First-principles data

As measured, InN (P63mc) has a bulk modulus of 126 GPa (powder). With DFT (r2SCAN), we obtain for wurtzite indium mononitride in P63mc a bulk elastic modulus of 139 GPa.

Calculations on tetragonal MgCd3Te4 in I-42m (+0.75% equibiaxial strain in (110)) with hybrid DFT (HSE06) yield a theoretical energy band gap of 1.85 eV.

Calculations on rhombohedral PdAg6 in R-3m (at a pressure of 10 GPa) with DFT (r2SCAN) yield a cell parameter a of 4.474 Å, a c lattice constant of 19.19 Å, a density ρ of 11.29 g/cm3, a mean nearest-neighbour distance of 2.726 Å and a mean distance between the palladium site and the 8 closest atoms of 2.737 Å.

Calculations on rhombohedral Cu3AsSe3 in R3c with DFT (r2SCAN) yield an electron effective mass of 0.35 m_e.

Calculations on hexagonal ScZr8 in P6/mmm with DFT (r2SCAN) yield a near-Fermi-level density of states (DOS, window half-width ≈ 0.2 eV) of 0.590 states/eV per atom.

Calculations on Mo2RhCu5 in Amm2 with hybrid DFT (HSE06) (remark: doubtful: it includes the strain energy of another functional's geometry) yield a formation energy per atom of 0.34 eV/atom.

Calculations on trigonal Mo2STe3 in P3m1 (+3% equibiaxial strain in (0001)) with rev-vdW-DF2 yield a (0001) out-of-plane strain of -1.484 %.

Experiment gives unstrained Ti3Al (P63/mmc) a volume of 16.72 Å³/atom (300 K, diffraction). Calculations on Ti3Al in P63/mmc (+0.5% biaxial strain in the (11-20) plane) with N12 yield a volume per atom of 16.3 A^3/atom.

With hybrid DFT (HSE06), we obtain for Ga3Al5PAs7 in Pm (-1.6% uniaxial strain along [001]) a cell parameter a of 6.941 Å, a cell length b of 4.004 Å, a c lattice constant of 13.04 Å, a density ρ of 4.183 g/cm3, a mean nearest-neighbour distance of 2.421 Å and a minimum distance from P to its nearest neighbors of 2.361 Å.

Calculations on hexagonal SrFe2HfO6 in P-6m2 with rMS-RPBEl (remark: doubtful: it includes the strain energy of another functional's geometry) yield a formation energy per atom of -1.46 eV/atom.

Calculations on C8H2F4O4 in C2/m with vdW-DF2 (remark: doubtful: it includes the strain energy of another functional's geometry) yield a formation energy per atom of -0.94 eV/atom.

With DFT (r2SCAN), we obtain for monoclinic Sr4PbSeI2 in P2/m a formation energy per atom of -1.61 eV/atom.

With DFT (r2SCAN), we obtain for cubic Y4Ir7Si6 in Im-3m a bulk elastic modulus of 175 GPa.

With AM05, we obtain for Hg4ZnSe4Te in Imm2 (remark: doubtful: it includes the strain energy of another functional's geometry) a formation energy per atom of -0.31 eV/atom.

In the lab, CS2 (phase not stated) at ambient pressure shows a density of 1.5539 g/cm³ (157.5 K). With r2SCAN+D3(BJ), we obtain for tetragonal carbon bisulfide (CS2) in P42/mnm (at a pressure of 1.5 GPa) a cell parameter a of 4.942 Å, a c lattice constant of 5.630 Å, a density ρ of 1.839 g/cm3, a mean nearest-neighbour distance of 1.548 Å and an average distance from the S site to the atoms in its nearest-neighbour shell of 1.548 Å.

With MACE-MPA-0 (machine-learned potential), we obtain for orthorhombic TiNbAl6 in Cmme (at a pressure of 4 GPa) a volume per atom of 15.1 A^3/atom.

As measured, unstrained Ar (solid, Fm-3m) has an electron mass of 0.5 m_e (from Wannier series of Xe impurity, impurity exciton spectra). With DFT (LDA), we obtain for face-centered cubic argon ((111)-plane biaxial strain: +1.6%, cell clamped out of plane) an electron effective mass of 0.51 m_e.

Calculations on cubic Mn3Ga in Pm-3m with SevenNet-0 (machine-learned potential) (remark: doubtful: the cell is unstable against strain in DFT) yield a G_H of 27.13 GPa, an E_Hill of 74.63 GPa, an elastic stiffness constant C11 of 115.2 GPa, an elastic stiffness constant C12 of 92.17 GPa, an elastic stiffness constant C44 of 47.56 GPa and a Poisson's ratio ν_H in the Hill approximation of 0.375.

Calculations on hexagonal TiVIr6 in P-6m2 (at a pressure of 20 GPa) with DFT (r2SCAN) yield a cell parameter a of 5.348 Å, a c lattice constant of 4.299 Å, a density ρ of 19.53 g/cm3, a mean nearest-neighbour distance of 2.644 Å, a minimum distance from V to its nearest neighbors of 2.640 Å and a largest V–ligand distance in the first coordination shell of 2.674 Å.

With r2SCAN+D3(BJ), we obtain for ScYAsSb in R3m a formation energy per atom of -1.49 eV/atom.

With PET-OMat-S (machine-learned potential), we obtain for orthorhombic Zr3Ga4 in Immm a bulk elastic modulus of 105 GPa.

Calculations on VFe4AlSi2 in R3m (R3m order with 50% unlike pairs) with DFT (PBEsol) yield a volume per atom of 10.7 A^3/atom.

With BLYP, we obtain for Ni7Ag2 in P-62m a near-Fermi-level density of states (DOS, window half-width ≈ 0.2 eV) of 1.700 states/eV per atom, a spin polarization near E_F of -80.65 % and a highest spin magnetic moment among all atomic sites of 0.734 μ_B.

Calculations on tetragonal FePt2Zn in P4/mmm with DFT (PBEsol) yield a near-Fermi-level density of states (DOS, window half-width ≈ 0.2 eV) of 0.475 states/eV per atom, a Fermi-surface average of v_F of 5.596 10⁵ m/s, a spin polarization near E_F of -38.54 %, a G_H of 88.79 GPa, an E_Hill of 234.4 GPa and an elastic stiffness constant C11 of 372.8 GPa.

Calculations on triclinic C6H11NSe5 in P1 (at a pressure of 8 GPa) with HSE06+D3 yield a theoretical min. direct gap of 2.055 eV.

With PBEsol+DMFT, we obtain for TaCo5Al4 in P4/mmm (at 12 GPa) a max. long-lived d moment (PM state) of 0.115 μ_B, a largest instantaneous d-electron local moment of 1.370 μ_B and an effective mass enhancement of 1.281.

With r2SCAN+D3(BJ), we obtain for monoclinic C8H4Cl2N2 in C2/c (at a pressure of 1 GPa) an electron effective mass of 3.21 m_e.

Calculations on cubic YGa3 in Pm-3m with PET-MAD-S 1.6 (machine-learned potential) yield a lowest zone-center optical phonon frequency (negative if imaginary) of 58.46 1/cm.

With DFT (r2SCAN), we obtain for LiCd2InTe4 in I-42m a lowest zone-center optical phonon frequency (negative if imaginary) of 41.47 1/cm.

Calculations on monoclinic niobium diarsenide (NbAs2) in C2/m (initial space group C2/m) with DFT (PBEsol) yield a G_H of 96.98 GPa, an E_Hill of 236.1 GPa, a Poisson's ratio ν_H in the Hill approximation of 0.217, a polycrystalline longitudinal elastic wave velocity v_l of 5.950 km s⁻¹, a polycrystalline transverse sound velocity of 3.576 km s⁻¹ and an elastic Debye temperature θ_D of 451.7 K.

Calculations on UTi2 in Fd-3m with DFT (r2SCAN) yield a near-Fermi-level density of states (DOS, window half-width ≈ 0.2 eV) of 1.878 states/eV per atom, a G_H of 31.09 GPa, an E_Hill of 84.73 GPa, an elastic stiffness constant C11 of 176.9 GPa, an elastic stiffness constant C12 of 65.74 GPa and an elastic stiffness constant C44 of 20.63 GPa.

Calculations on tetragonal Zr4Nb4Mo in I4/mmm with PET-OMat-S (machine-learned potential) yield a volume per atom of 20.0 A^3/atom.